DFT results

When antiperovskite Sr3SbN in Pm-3m (start: r²SCAN) is calculated with G0W0 from r2SCAN, the smallest direct quasiparticle gap from G0W0 on top of r2SCAN is 1.19 eV and the r2SCAN-based G0W0 direct–fundamental gap difference is 0.00 eV. Measurements on Sr3SbN (Pm-3m) find a band gap of 1.15 eV (powder, diffuse reflectance).
When SmFe2Co2B in Cmm2 is calculated with r2SCAN, the E_form of the lowest-energy stoichiometric antisite pair is -0.04 eV.
We ran r2SCAN on KNa2Bi in Fm-3m and found that its formation energy is -0.53 eV per atom.
We ran r2SCAN on the (11-2) surface of Sc5Cu2 in C2/c and found that its electron work function is 3.52 eV.